First-principles data

With HSE06 hybrid DFT, we obtain for monoclinic ordered GaSe₀.₅S₀.₅ (No. 10) (ε_[010] = +0.5%, uniaxial) a calculated smallest direct gap of 2.488 eV.

Calculations on rhombohedral indium gallium aluminum nitride In₅GaAlN₇ (No. 160) (-1.5% axial strain along [0001] at fixed cross-section) with DFT (PBEsol) (remark: doubtful) yield a directionally averaged hole effective mass (harmonic mean) of 0.657 m_0.

In experiments on unstrained MgSiO3 (enstatite, Pbca), the band gap is 8.8 eV (300 K, normal-incidence specular reflectance). Calculations on high-pressure clinoenstatite (MgSiO₃) (No. 15) (+2% isotropic strain within the (100) plane) with DFT (PBEsol) yield a calculated E_gap of 4.44 eV.

With BEEF-vdW, we obtain for tetragonal LaCoGa₆ intermetallic (No. 123) a ΔHf of -0.39 eV/atom.

With HSE06 hybrid DFT, we obtain for CsTaAs2O8 (C2/m) (-0.5% biaxial strain in the (010) plane) (remark: doubtful) a directionally averaged hole effective mass (harmonic mean) of 4.262 m_0.

With vdW-DF-C09, we obtain for tetragonal MoPt₂Cu intermetallic (No. 139) a D(E) averaged from about 0.2 eV below to about 0.2 eV above EF of 0.821 states/eV per atom and an average Fermi velocity of 3.047 10⁵ m/s.

With rVV10, we obtain for monoclinic C₆H₁₈Br₂N₂Pd (No. 12) (at the lattice parameters of C₆H₁₈Cl₂N₂Pd) a calculated smallest direct gap of 1.773 eV.

Calculations on orthorhombic ordered K₂LiAl₀.₅Ga₀.₅P₂ (No. 23) (pressurized to 4 GPa) with DFT (PBEsol) yield a volume per atom of 20.4 Å³ per atom.

Calculations on Zr2CoNiSi2 (C2/m) (-1.5% uniaxial strain along [100]) with optB86b-vdW yield a D(E) averaged from about 0.2 eV below to about 0.2 eV above EF of 0.585 states/eV per atom.

Calculations on monoclinic ordered Ac₂Si₀.₅Ge₀.₅I₂ (No. 10) (+2.4% isotropic strain within the (001) plane) with rev-vdW-DF2 (remark: doubtful) yield a directionally averaged hole effective mass (harmonic mean) of 0.506 m_0.

Calculations on rhombohedral Sc₄AuAg₂In intermetallic (No. 166) with r2SCAN+SOC yield a ΔHf of -0.54 eV/atom.

Calculations on AlGaP2Te4Se4 (P1) (-0.5% uniaxial strain along [100]) with DFT (PBEsol) yield a calculated smallest direct gap of 0.528 eV.

Calculations on tetragonal InAsS₄ (No. 82) with HSE06 hybrid DFT (remark: without LO-TO splitting) yield a highest phonon wavenumber at q = 0 (without LO–TO splitting) of 424 cm-1.

Calculations on triclinic C₆H₅FN₂ (No. 2) with r2SCAN+D3(BJ) yield a volume per atom of 10.0 Å³ per atom.

With DFT (PBEsol), we obtain for VMoN2 (Pmma) a volume per atom of 9.1 Å³ per atom.

Calculations on monoclinic titanium sulfide TiS₂ (No. 12) with r2SCAN+D3(BJ) yield a calculated smallest direct gap of 0.743 eV.

Calculations on monoclinic C₄H₁₀Se (No. 4) (pressurized to 4 GPa) with PET-OMAD-S+D3(BJ) (machine-learned potential) yield a lowest optical phonon frequency at Γ (imaginary shown as negative) of 67.40 cm-1.

With HSE06 hybrid DFT, we obtain for monoclinic Cd₅Hg₂STe₆ (No. 8) a calculated smallest direct gap of 0.985 eV.

With SCAN+rVV10, we obtain for Nb3Mn8Zn (P3m1) (remark: doubtful: it includes the strain energy of another functional's geometry) a ΔHf of 0.08 eV/atom.

In the lab, PuTe (Fm-3m) shows a bulk modulus of 34 GPa (high-pressure X-ray diffraction). Calculations on cubic plutonium telluride PuTe (No. 221) with SevenNet-l3i5 (machine-learned potential) yield a bulk modulus K of 67 GPa.

With DFT (PBEsol), we obtain for Ti4PbSiN2 (P2/m) (remark: without LO-TO splitting) a highest phonon wavenumber at q = 0 (without LO–TO splitting) of 650 cm-1.

With DFT (PBEsol), we obtain for trigonal Au₄Ga₃Bi₃ intermetallic (No. 156) a D(E) averaged from about 0.2 eV below to about 0.2 eV above EF of 0.389 states/eV per atom.

In the lab, C3H5N5 (P21/c) shows a volume of 9.01 Å³/atom (298 K, diffraction). Calculations on monoclinic C₃H₅N₅ (No. 14) with PET-OMat-S+D3(BJ) (machine-learned potential) yield a volume per atom of 8.9 Å³ per atom.

With DFT (PBEsol), we obtain for monoclinic zinc tungsten selenide ZnWSe₄ (No. 13) an average distance from the Zn site to its 6 nearest neighbors of 2.623 Å.

With EV93, we obtain for Nb2PbO6 (C2/c) a calculated smallest direct gap of 3.048 eV.

With SevenNet-l3i5 (machine-learned potential), we obtain for YGa5AlN7 (R3m) a volume per atom of 10.2 Å³ per atom.

With DFT (PBEsol), we obtain for rhombohedral scandium bismuth selenide Sc₂BiSe (No. 160) a volume per atom of 22.8 Å³ per atom.

Calculations on rhombohedral CaSb₂RuO₆ (No. 146) (ε_[0001] = -3%, uniaxial) with HSE06 hybrid DFT (remark: doubtful) yield an E(ε) − E(0) of 3.189 meV atom⁻¹ and an applied uniaxial stress (σ > 0 for tension) of -2.052 GPa.

With HSE06 hybrid DFT, we obtain for Sr2BiSbO2Te3 (Cm) a lattice constant a of 14.34 Å, a unit cell dimension b of 4.254 Å, a length of lattice vector c of 9.740 Å, a calculated density of 6.061 g/cm3, an average nearest-neighbour interatomic distance of 2.483 Å and an angle between the a and c axes of the conventional cell of 121.9 deg.

Calculations on tetragonal InTe (No. 140) (ε_[001] = +0.8%, uniaxial) with BEEF-vdW yield a strong-absorption edge at α = 10 × 10⁴ cm⁻¹ of 1.601 eV, a reflectivity at 589 nm of 47.72 %, a real part of the complex refractive index at 589 nm of 4.768, an extinction coefficient κ (λ = 589 nm) of 1.793, a real part of the complex refractive index at 193 nm of 0.824 and an extinction coefficient κ (λ = 193 nm) of 1.929.

Calculations on orthorhombic scandium gallium oxide ScGaO₃ (No. 31) with DFT-LDA yield a calculated E_gap of 2.91 eV.

Calculations on trigonal lanthanum yttrium copper oxide LaYCu₂O₄ (No. 164) with DFT (PBEsol) yield a volume per atom of 16.4 Å³ per atom.